orthorhombic AsMoP [Pca2_1], -1% biaxial strain in the (001) plane
functional: DFT-PBEsol
atomic volume: 15.3 A^3/atom

hexagonal AlLaPd [P-6m2]
functional: DFT-PBEsol
density of states within about 0.2 eV of the Fermi energy: 0.879 states/eV per atom
average vF: 4.109 10⁵ m/s

hexagonal Cu3V [P6_3/mmc]
functional: DFT-HSE06
remark: not the ground state
Poisson's ratio (Hill): 0.334
longitudinal sound speed in the polycrystalline material: 4.748 km s⁻¹
transverse elastic wave velocity in the polycrystal: 2.373 km s⁻¹
Debye temperature from elastic wave velocities: 335.2 K

hexagonal Al9Mn2Sr [P6/mmm]
functional: DFT-PBE
largest atomic spin magnetic moment: 1.440 μ_B

monoclinic Cu2S3Si [Cc]
functional: DFT-HSE06
calculated lowest direct bandgap: 2.519 eV
hole effective mass (harmonic mean over directions): 0.760 m_0
observed: band gap 2.56 eV (powder)

CdZn2SeTe2 [P3m1], +1.5% uniaxial strain along [11-20]
functional: DFT-HSE06
unit-cell parameter a: 4.329 Å
unit-cell parameter c: 10.68 Å
density: 5.474 g/cm^3
average nearest-neighbor distance: 2.627 Å
shortest bond length from Se to its first coordination sphere: 2.584 Å
maximum first-shell bond length around selenium: 2.650 Å

orthorhombic PbTi5 [Cmmm], on the lattice of Ti5Ge
functional: DFT-PBEsol
density of states within about 0.2 eV of the Fermi energy: 1.148 states/eV per atom

orthorhombic BaCu2O3 [Cmmm]
functional: PBEsol+DMFT
largest long-lived d-shell local moment in the paramagnetic state: 0.786 μ_B
highest instantaneous on-site magnetic moment of the d electrons: 0.918 μ_B

monoclinic SSnTe [Cm]
functional: rVV10
atomic volume: 31.1 A^3/atom

Au2ScInS4 [P2221], on the lattice of Ag2ScInS4
functional: sX-LDA
calculated VBM–CBM gap: 1.95 eV

Pd8Li [I4/mmm]
functional: r²SCAN+rVV10
density of states within about 0.2 eV of the Fermi energy: 1.197 states/eV per atom

monoclinic Li7Ni3 [C2/m], on the lattice of Pd7Ni3
functional: DFT-r2SCAN
density of states within about 0.2 eV of the Fermi energy: 0.476 states/eV per atom